Simulation summary

## ordered Ge<sub>0.5</sub>Si<sub>0.5</sub>O<sub>2</sub> [I4<sub>1</sub>md], (110) face, 4.3 Å film
DFT-LDA results
remark: doubtful: it includes the strain energy of another functional's geometry
E<sub>surf</sub>: 1.4 J/m2

## HfSn3Se8 [P-3m1], sheet, 3 layers
optB88-vdW results
CBM depth below vacuum: 5.9 eV

## ZrTi<sub>2</sub>GeO<sub>8</sub> [Pm]
revPBE results
remark: doubtful
hole eff. mass (directional harmonic avg.): 4.675 m₀

## B1 potassium chloride, (110) face, 15.8 Å film
SevenNet-0 (machine-learned potential) results
E<sub>surf</sub>: 0.3 J/m2
experiment: KCl (Fm-3m): mean surface energy 0.11 J/m² (298 K)

## InGa2PSb2 [I-4m2], (100) surface, 4.3 Å film
DFT (PBEsol) results
CBM depth below vacuum: 4.2 eV

## LaPd<sub>2</sub>Ge<sub>2</sub> [I4/mmm], neutral O interstitial, 25-atom cell, from the pure elements
SevenNet-l3i5 (machine-learned potential) results
E<sub>form</sub>: -1.9 eV

## B2 TiZn [Pm-3m], (110) face, 10.9 Å film
DFT (PBE) results
remark: doubtful: it includes the strain energy of another functional's geometry
E<sub>surf</sub>: 2.2 J/m2

## α-GeSe [Pnma], sheet, 1 layer
rev-vdW-DF2 results
ionisation energy: 4.7 eV
experiment: GeSe (orthorhombic (GeS-type, Pnma)): ionisation energy 5.47 eV (photoemission)

## Pt<sub>6</sub>Ge<sub>2</sub>Si [P-6]
DFT (PBEsol) results
computed bandgap energy: 0.0 eV

## Sr<sub>2</sub>TiSnO<sub>6</sub> [P4/mbm], (100) face, 5.7 Å film
r2SCAN meta-GGA results
CBM depth below vacuum: 2.6 eV

## YNb<sub>6</sub>Sn<sub>6</sub> [P6/mmm]
DFT (PBE) results
DOS near E<sub>F</sub> (about ±0.4 eV): 0.437 states/eV per atom

## MoSeTe [P-3m1], ultrathin sheet, 1 layer
HSE06@PBE results
computed bandgap energy: 1.8 eV